| Compound | Space group | Case | Theory | Remark | Result | experiment |
|---|---|---|---|---|---|---|
| CaF2-type cobalt disilicide | - | (110) slab, thickness t = 9.5 Å | WC | - | D(E) averaged from about 0.2 eV below to about 0.2 eV above E$_{F}$ 0.579 states/eV per atom | - |
| tetragonal CuNiCoRu | I$\bar{4}$m2 | - | PBE | - | D(E) averaged from about 0.2 eV below to about 0.2 eV above E$_{F}$ 1.382 states/eV per atom; average v$_{F}$ 2.084 10⁵ m/s | - |
| orthorhombic vanadium(III) oxide chloride | Pmmn | two-dimensional crystal, 1L nanosheet | rev-vdW-DF2 | - | D(E) averaged from about 0.2 eV below to about 0.2 eV above E$_{F}$ 0.789 states/eV per atom; near-E$_{F}$ spin polarization 100 %; maximum local spin moment 1.871 μB | - |
| orthorhombic VTiO$_{4}$ | Cmmm | - | PW91 | - | D(E) averaged from about 0.2 eV below to about 0.2 eV above E$_{F}$ 0.494 states/eV per atom; near-E$_{F}$ spin polarization 99.98 %; maximum local spin moment 0.958 μB | - |
| monoclinic VHfS$_{4}$ | P2/m | - | PBE+D3(BJ) | - | D(E) averaged from about 0.2 eV below to about 0.2 eV above E$_{F}$ 0.461 states/eV per atom; near-E$_{F}$ spin polarization 87.21 %; maximum local spin moment 1.021 μB | - |
| monoclinic In$_{2}$AsSb | Cm | (010) slab, thickness t = 5.7 Å | PBEsol | - | D(E) averaged from about 0.2 eV below to about 0.2 eV above E$_{F}$ 0.313 states/eV per atom | - |
| Co2NiSi6 | I4/mmm | (100) surface, 5.6 Å film | PBE | - | D(E) averaged from about 0.2 eV below to about 0.2 eV above E$_{F}$ 0.508 states/eV per atom | - |
| orthorhombic Pd$_{2}$GeSi | Pmc2$_{1}$ | - | PBE+rVV10L | - | D(E) averaged from about 0.2 eV below to about 0.2 eV above E$_{F}$ 0.283 states/eV per atom | - |
| cubic SnFe$_{3}$ | Fm$\bar{3}$m | - | r2SCAN | - | D(E) averaged from about 0.2 eV below to about 0.2 eV above E$_{F}$ 0.802 states/eV per atom; average v$_{F}$ 3.537 10⁵ m/s; near-E$_{F}$ spin polarization -57.15 %; maximum local spin moment 2.770 μB | SnFe3 (P63/mmc): ordered moment 2.2 μB (for Fe, saturation magnetisation) |
| D023 ZrAl3 | I4/mmm | - | r2SCAN | - | D(E) averaged from about 0.2 eV below to about 0.2 eV above E$_{F}$ 0.251 states/eV per atom | - |
| zirconium monocarbide | - | thin (001)-oriented layer, about 9 Å thick, with titanium in place of the outermost zirconium | PBE | - | D(E) averaged from about 0.2 eV below to about 0.2 eV above E$_{F}$ 0.152 states/eV per atom | - |
| CeFeSi | P4/nmm | (100) surface, 10.0 Å film | PBEsol | doubtful: the average over energy may be far from the value at the Fermi level itself, and can even change the other way | D(E) averaged from about 0.2 eV below to about 0.2 eV above E$_{F}$ 1.297 states/eV per atom | - |
| indium(III) nitride | - | thin (110)-oriented layer, ca. 8 Å thick | PBE | - | D(E) averaged from about 0.2 eV below to about 0.2 eV above E$_{F}$ 0.234 states/eV per atom | - |
| TaW2 | Fmmm | (001) surface, 13.5 Å film | PBE | - | D(E) averaged from about 0.2 eV below to about 0.2 eV above E$_{F}$ 0.624 states/eV per atom | - |
| orthorhombic NiPdGe$_{2}$ | Pmn2$_{1}$ | (100) slab, thickness t = 3.5 Å | PBEsol | - | D(E) averaged from about 0.2 eV below to about 0.2 eV above E$_{F}$ 0.587 states/eV per atom | - |
| CoNiAs2 | P-3m1 | (11-20) surface, 3.6 Å film | PBE | - | D(E) averaged from about 0.2 eV below to about 0.2 eV above E$_{F}$ 0.488 states/eV per atom | - |
| HfTa2C3 | I4/mmm | (001) surface, 6.7 Å film | r2SCAN | doubtful: the k-mesh, or the interpolation on it, may be too coarse | D(E) averaged from about 0.2 eV below to about 0.2 eV above E$_{F}$ 0.222 states/eV per atom | - |
| hexagonal carborundum | P6$_{3}$/mmc | (10$\bar{1}$0) slab, thickness t = 7.4 Å | PBE | - | D(E) averaged from about 0.2 eV below to about 0.2 eV above E$_{F}$ 0.423 states/eV per atom | - |
| epsilon-InAu$_{3}$ | - | (100) slab, thickness t = 9.4 Å | LDA (VWN) | - | D(E) averaged from about 0.2 eV below to about 0.2 eV above E$_{F}$ 0.416 states/eV per atom | - |
| rhombohedral Ge$_{5}$Si$_{2}$C$_{3}$ | R3m | (11$\bar{2}$0) slab, thickness t = 5.2 Å | LDA | - | D(E) averaged from about 0.2 eV below to about 0.2 eV above E$_{F}$ 0.305 states/eV per atom | - |
| hexagonal ScBC | P6$_{3}$/mmc | (11$\bar{2}$0) slab, thickness t = 7.3 Å | LDA | - | D(E) averaged from about 0.2 eV below to about 0.2 eV above E$_{F}$ 0.451 states/eV per atom | - |
| monoclinic NiFeB$_{2}$ | P2$_{1}$/m | (010) slab, thickness t = 4.5 Å | LDA | doubtful | D(E) averaged from about 0.2 eV below to about 0.2 eV above E$_{F}$ 0.662 states/eV per atom | - |
| monoclinic W$_{6}$Ta | C2/m | - | PBE | - | D(E) averaged from about 0.2 eV below to about 0.2 eV above E$_{F}$ 0.390 states/eV per atom | - |
| Cu$_{2}$Ti | - | thin (001)-oriented layer, around 9 Å in thickness, indices relative to the ordered structure's axes | optB88-vdW | - | D(E) averaged from about 0.2 eV below to about 0.2 eV above E$_{F}$ 0.727 states/eV per atom | - |